Computed values

## La2YTi (space group Pmmm), on the lattice of La2YSc
r2SCAN+SOC results
remark: doubtful
Fermi velocity averaged over the Fermi surface: 2.330 10⁵ m/s

## AgCo$_2$Al$_3$ (space group P4/mmm)
DFT (r2SCAN) results
lowest optical-branch frequency at the BZ center (negative for an imaginary mode): 74.53 1/cm

## LiYPtSn (space group F-43m)
DFT (r2SCAN) results
unit cell dimension a: 6.704 Å
theoretical density: 9.030 g/cm3
average nearest-neighbor distance: 2.903 Å

## Zn$_4$Pt$_2$InAl (space group P$\bar{6}$m2)
hybrid DFT (HSE06) results
average volume per atom: 16.7 Å³/atom

## Ta$_3$In (space group P4/mmm)
DFT (r2SCAN) results
formation energy per atom: 0.00 eV atom⁻¹

## Co$_9$NiIr$_2$ (space group P$\bar{6}$2m)
DFT (r2SCAN) results
formation energy per atom: -0.01 eV atom⁻¹

## AgCuCdSnTe$_4$ (space group I$\bar{4}$)
hybrid DFT (HSE06) results
calculated minimum direct band gap: 0.578 eV

## Cu3As (space group Pm-3m)
DFT (r2SCAN) results
unit cell dimension a: 4.530 Å
theoretical density: 4.744 g/cm3
average nearest-neighbor distance: 2.265 Å
Cu–neighbour distance averaged over the 2 closest atoms: 2.265 Å
lab value: Cu3As (cubic, I-43d): density = 8 g/cm³

## antiperovskite Sr$_3$SnO, biaxially strained by +2.4% in the (001) plane, cell otherwise fixed
N12 results
lowest optical-branch frequency at the BZ center (negative for an imaginary mode): 83.84 1/cm

## Zr3Pd4P4 (space group I-42m)
DFT-PBEsol results
density of states within about 0.4 eV of the Fermi energy: 0.322 states/eV per atom

## Hf$_2$SnSe$_4$Te$_2$ (space group P3m1)
HSE06+D3(BJ) results
remark: doubtful: it includes the strain energy of another functional's geometry
formation energy per atom: -0.99 eV atom⁻¹

## CdZn$_7$Se$_2$Te$_6$ (space group Pmm2), +0.8% equibiaxial strain in (010)
MACE-MPA-0 (machine-learned potential) results
ΔE vs. the undeformed cell: 0.974 meV per atom
direction-averaged in-plane stress σ$_{ip}$ (positive for tension): 0.667 GPa

## Ba$_2$ICl$_3$ (space group Cm)
r2SCAN+rVV10 results
average volume per atom: 34.5 Å³/atom

## CsCl-type CsH (space group Pm-3m)
hybrid DFT (HSE06) results
theoretical density: 3.952 g/cm3
average nearest-neighbor distance: 3.319 Å
unit cell dimension a: 3.832 Å
average of the 8 shortest interatomic distances from the Cs site: 3.319 Å
lab value: a = 3.82 Å (powder, 100 K); CsH (Fm-3m): density = 3410 kg/m³ (298 K)

## CsCuTe (space group P2$_1$/m)
MACE-MPA-0 (machine-learned potential) results
average volume per atom: 43.7 Å³/atom

## Cu2CdGeTe2Se2 (space group C2)
AM05 results
remark: doubtful: it includes the strain energy of another functional's geometry
formation energy per atom: -0.23 eV atom⁻¹

## CsYS$_2$ (space group R$\bar{3}$m), constrained to the CsLaS$_2$ lattice
DFT (r2SCAN) results
calculated band gap: 2.74 eV

## Na$_2$HgGeSe$_4$ (space group I$\bar{4}$2m)
DFT-PBEsol results
formation energy per atom: -0.60 eV atom⁻¹

## Hf$_3$Ge$_3$N$_8$ (space group R$\bar{3}$m)
DFT-PBEsol results
Voigt–Reuss–Hill shear modulus: 115.2 GPa
VRH Young's modulus: 292.8 GPa
elastic modulus C$_{11}$: 379.1 GPa
elastic modulus C$_{12}$: 123.8 GPa
elastic modulus C$_{13}$: 124.5 GPa
elastic modulus C$_{33}$: 411.1 GPa

## TiPS (space group Immm)
WC results
density of states within about 0.2 eV of the Fermi energy: 0.176 states/eV per atom

## Nb$_2$CdC (space group P6$_3$/mmc)
DFT-PBEsol results
density of states within about 0.2 eV of the Fermi energy: 0.420 states/eV per atom
Voigt–Reuss–Hill shear modulus: 92.80 GPa
VRH Young's modulus: 234.1 GPa
elastic modulus C$_{11}$: 306.1 GPa
elastic modulus C$_{12}$: 103.8 GPa
elastic modulus C$_{13}$: 99.48 GPa

## Nb5VAl2 (space group I4/mmm)
DFT-PBEsol results
calculated band gap: 0.00 eV

## Ca$_2$ScNbO$_6$ (space group Fm$\bar{3}$m)
DFT-PBEsol results
average volume per atom: 12.7 Å³/atom

## YZn$_2$Al (space group R$\bar{3}$m)
DFT-PBEsol results
calculated band gap: 0.00 eV